r2SCAN gives Ga₂Te₅ (digallium pentatelluride) in No. 12 an enthalpy of formation of -0.03 eV atom⁻¹.
r2SCAN-L gives Nb2Ga3 in P-1 an enthalpy of formation of -0.24 eV atom⁻¹.
rev-vdW-DF2 gives BrI in No. 63 (ε_biax = -2% in the (001) plane) (remark: doubtful: it relaxed to a cell whose proportions differ from the given one's by over 8%) a hole effective mass mh* harmonically averaged over directions of 2.158 m₀, a strain energy of 1.740 meV atom⁻¹ and a half-trace of the in-plane stress tensor (compression negative) of -0.316 GPa.
mBJ predicts that BaSiP₂O₈ in No. 12 (remark: doubtful) has a hole effective mass mh* harmonically averaged over directions of 2.485 m₀.
PBEsol predicts that SrCu₂O₂ in No. 141 has a CBM effective mass of 0.30 m₀.
PET-OMat-S (machine-learned potential) gives CoAu₄Cu₅ in No. 156 a mean atomic volume of 14.6 A^3/atom.
r2SCAN+D3(BJ) gives Hf₂SnS₅Se in No. 156 an enthalpy of formation of -1.40 eV atom⁻¹.
PBEsol predicts that Ge₃SbO₄F₃ in No. 1 has an enthalpy of formation of -1.56 eV atom⁻¹.
HSE06 predicts that AgHgSI in Pmma has a computed band-gap energy of 2.28 eV.
SevenNet-0 (machine-learned potential) gives Hf₆CN₂ in No. 162 (under biaxial strain of -1.5% in the (101̄0) plane, other dimensions fixed) a strain energy of 9.193 meV atom⁻¹ and a half-trace of the in-plane stress tensor (compression negative) of -6.463 GPa.
r2SCAN+rVV10 predicts that CrTi2HfN4 in Cmmm has a DOS near EF (about ±0.2 eV) of 0.425 states/eV per atom, a spin polarization around the Fermi energy of -4.44 % and a highest spin moment of any atom of 2.334 μ_B.
SevenNet-0 (machine-learned potential) predicts that β-Ga2Se3 in Cc (-0.5% uniaxial strain along [010]) has a strain energy of 0.070 meV atom⁻¹ and a tension-positive uniaxial stress of -0.174 GPa.
PBEsol gives Na₂AlBSe₄ in No. 82 an enthalpy of formation of -0.74 eV atom⁻¹.
PBEsol predicts that Cu3In2 in C2/m has an enthalpy of formation of 0.06 eV atom⁻¹.
MGGAC gives Mg₂PbBe₂Te₅ in No. 160 a computed band-gap energy of 0.98 eV.
MACE-MPA-0 (machine-learned potential) gives Mn₅Co₆Si in No. 71 (ε_biax = +1.5% in the (001) plane) a mean atomic volume of 11.8 A^3/atom.
r2SCAN gives Ti2TaSn in P42/mmc (+2% biaxial strain in the (001) plane) a cell parameter a of 5.337 Å, a lattice parameter c of 5.217 Å, a density ρ of 8.838 g/cm³, a mean nearest-neighbour (NN) spacing of 2.714 Å, a shortest bond length from Ta to its first coordination sphere of 2.608 Å and a maximum distance from Ta to its first-shell neighbors of 3.258 Å.
PBEsol gives YScN₂ in No. 166 a mean atomic volume of 12.7 A^3/atom.
LDA gives wurtzstannite copper zinc silicon selenide a mean atomic volume of 20.4 A^3/atom.
HSE06 gives Ga2S2Te in I41md (-2% biaxial strain in the (110) plane) a cell parameter a of 7.124 Å, a lattice parameter c of 10.05 Å, a density ρ of 4.316 g/cm³, a mean nearest-neighbour (NN) spacing of 2.339 Å, a shortest bond length from Ga to its first coordination sphere of 2.284 Å and a maximum distance from Ga to its first-shell neighbors of 2.558 Å.
SCAN+rVV10 gives ordered ZnW₀.₅Mo₀.₅N₂ in No. 187 a computed direct gap Eg,dir of 1.720 eV.
WC gives Lu₂SSe₂ in No. 71 a mean atomic volume of 24.9 A^3/atom.
SevenNet-l3i5 (machine-learned potential) predicts that CdAlAsTe in No. 160 (at the lattice parameters of CdAlSbTe) has a B0 of 23 GPa.
PET-OMAD-S+D3(BJ) (machine-learned potential) predicts that C₆N₁₂O₁₆ in No. 14 has a mean atomic volume of 12.2 A^3/atom. In experiments on C6N12O16 (P21/c), the volume is 12.14 Å³/atom (298 K, diffraction).
r2SCAN+D3(BJ) gives SO₂ (sulphur dioxide) in No. 41 (P = 3 GPa) a hole effective mass mh* harmonically averaged over directions of 1.517 m₀.
r2SCAN gives Na₆Si₂O₇ (sodium pyrosilicate) in No. 13 (ε_biax = +2% in the (001) plane) a maximum distance from Na to its first-shell neighbors of 2.532 Å.
PET-MAD-S 1.6+D3(BJ) (machine-learned potential) gives Al₂Se₅ in No. 12 (P = 1.5 GPa) a mean atomic volume of 23.5 A^3/atom.
HSE06 predicts that HfTi₂PdNi₃P₄ in No. 6 has a computed band-gap energy of 0.00 eV.
GFN1-xTB (tight binding) gives Ag₈Cu in No. 164 a B0 of 110 GPa.
vdW-DF3-opt1 predicts that HfMn₂AsP in No. 123 has a DOS near EF (about ±0.4 eV) of 0.804 states/eV per atom.
rVV10 gives TaWNb₂S₈ in No. 156 an elastic constant C33 of 58.66 GPa, an elastic constant C44 of 6.93 GPa and a VRH Poisson's ratio of 0.298.
r2SCAN gives Ca2LuRuO6 in C2/m a hole effective mass mh* harmonically averaged over directions of 2.380 m₀ and a highest spin moment of any atom of 2.086 μ_B.